Simulation summary

cubic TiGe in Fm-3m, no. 225, on the lattice of ZrGe by LDA -> average distance from each atom to its closest neighbor 2.681 Å, mean distance between the titanium site and the 6 closest atoms 2.681 Å
1T-HfSe2 in P-3m1 by optB88-vdW -> Voigt–Reuss–Hill shear modulus 22.44 GPa, E_VRH 55.15 GPa, c11 117.3 GPa, c12 24.29 GPa, c13 9.20 GPa
hexagonal Pd2Si in P6_3/mmc, no. 194, at 3 GPa by PBEsol -> mean atomic volume 13.7 A^3/atom [experiment: Pd2Si (P-62m) at ambient pressure: volume 13.94 Å³/atom (diffraction)]
tetragonal CrTaN2 in P4/mmm, no. 123, +4.5% biaxial strain in the (001) plane, other dimensions held by HSE06 -> largest local spin magnetic moment μ_spin 3.271 Bohr magnetons
cubic Pd3Ta in Pm-3m, no. 221 by PBEsol -> mean atomic volume 15.0 A^3/atom [experiment: Pd3Ta (I4/mmm): volume 15.01 Å³/atom (diffraction)]
trigonal ZrSiC2 in P3m1, no. 156, P3m1 order with 38% unlike pairs by PBEsol -> formation energy -0.01 eV per atom
hexagonal SnVS2Se2 in P-6m2, no. 187, at 6 GPa by r²SCAN+rVV10 -> N(EF) 0.212 states/eV per atom, spin polarisation of the electronic states near the Fermi level -19.38 %, largest local spin magnetic moment μ_spin 1.059 Bohr magnetons
monoclinic WO3 in P2_1/c, no. 14, +1.6% biaxial strain in the (001) plane, other dimensions held by PBE -> conduction-band effective mass 0.48 m_e [experiment: unstrained WO3 (P21/c): electron mass 0.9 m_e (298 K, approximate value)]
monoclinic Al3GaIn2As6 in Cm, no. 8, +2% biaxial strain in the (010) plane by HSE06@PBE -> calculated electronic band gap 0.79 eV
wurtzite GaN in P63mc, -1.2% uniaxial strain along [1-100] by PET-OMAD-S (machine-learned potential) -> mean atomic volume 11.3 A^3/atom [experiment: unstrained GaN (P63mc): volume 11.52 Å³/atom (diffraction)]
tetragonal AlMgNi6C2 in P4/mmm, no. 123, -1.5% biaxial strain in the (001) plane by PBE -> strain component in the direction normal to (001) 1.085 %
WVSe2Te2 in P-6m2, no spin by rev-vdW-DF2 -> unit-cell edge length a 3.439 Å, c lattice constant 13.05 Å, ρ 8.050 g/cc, average distance from each atom to its closest neighbor 2.618 Å
rhombohedral Sn2Zr3Pb5O15 in R3m, no. 160 by PBE (remark: doubtful) -> directional harmonic mean hole mass ⟨1/mh*⟩⁻¹ 1.883 m_e
orthorhombic VInO4 in Cmmm, no. 65 by PBEsol -> mean atomic volume 11.2 A^3/atom [experiment: VInO4 (Cmcm): volume 13.53 Å³/atom (diffraction)]
trigonal Al3LaO6 in P3m1, no. 156 by PBEsol -> ρ 4.492 g/cc, average distance from each atom to its closest neighbor 1.912 Å, unit-cell edge length a 3.165 Å, c lattice constant 13.46 Å, first-shell ⟨d⟩ at the Al site 1.998 Å
tetragonal ZrOS in P4/nmm, no. 129, -3% uniaxial strain along [110] by LDA -> strain energy 11.50 meV atom⁻¹, σ (uniaxial, tension positive) -9.550 GPa